First-principles data

Compound & Space group & Theory & Energy of formation [eV per atom] & experimental value \\
\hline
Ir3CuGa6 & P3m1 & r2SCAN & -0.38 & - \\
W$_{2}$Si & P4/nmm & r2SCAN & -0.15 & - \\
Ca$_{3}$Bi$_{2}$Sc$_{3}$S$_{4}$ & P-3m1 & r2SCAN & -1.81 & - \\
Ba$_{16}$PtW$_{7}$O$_{40}$ & Cm & HSE06 & -2.59 & - \\
Na$_{3}$Cd$_{2}$SbO$_{6}$ & Fddd & r2SCAN & -1.67 & - \\
Sr$_{4}$YBiSe$_{4}$ & I4/m & r2SCAN & -2.07 & - \\
Ti3TaNbC4N & Cm & r2SCAN & -1.07 & - \\
ThCu4Ag & F-43m & r2SCAN & -0.17 & - \\
Mg$_{2}$Sn$_{7}$Te$_{10}$ & R-3m & r2SCAN & -0.37 & - \\
Rb$_{2}$LiCeF$_{6}$ & Fm-3m & r2SCAN+U & -3.55 & - \\
Sc$_{3}$SbAs & P4/nmm & PBEsol & -0.99 & - \\
ordered Mg$_{0.5}$Zn$_{0.5}$Te$_{0.25}$S$_{0.75}$ & P-4m2 & r2SCAN & -1.17 & - \\
HfNi & Pnma & r2SCAN & -0.49 & HfNi (Cmcm): formation enthalpy = -96.6 kJ/mol (298 K, direct synthesis calorimetry) \\
MgPd$_{2}$As & Pnma & r2SCAN & -0.58 & - \\
NaTbMgHf2B5 & P-3m1 & r2SCAN+rVV10 & -0.73 & - \\
HgZn$_{2}$Be$_{2}$S$_{5}$ & Cmc2$_{1}$ & r2SCAN+rVV10 & -0.91 & - \\
MgMn2O3 & P-3m1 & r2SCAN+U & -2.31 & - \\
LiCd$_{2}$InTe$_{4}$ & I-4 & HSE06+D3 & -0.59 & - \\
SrPtO$_{3}$ & Pnma & r2SCAN & -1.73 & - \\
Hf9ZrInGa3C6Sb & No. 156 & r2SCAN & -0.83 & - \\
Ga$_{2}$SbS$_{2}$ & P-3 & r2SCAN+D4 & -0.59 & - \\
Ti$_{8}$Pt$_{8}$InSi$_{7}$ & F-43m & PBEsol & -0.91 & - \\
HoSc$_{7}$Se$_{2}$ & Pma2 & r2SCAN & -0.73 & - \\
La$_{2}$WReN$_{6}$ & R-3 & r2SCAN & -1.04 & - \\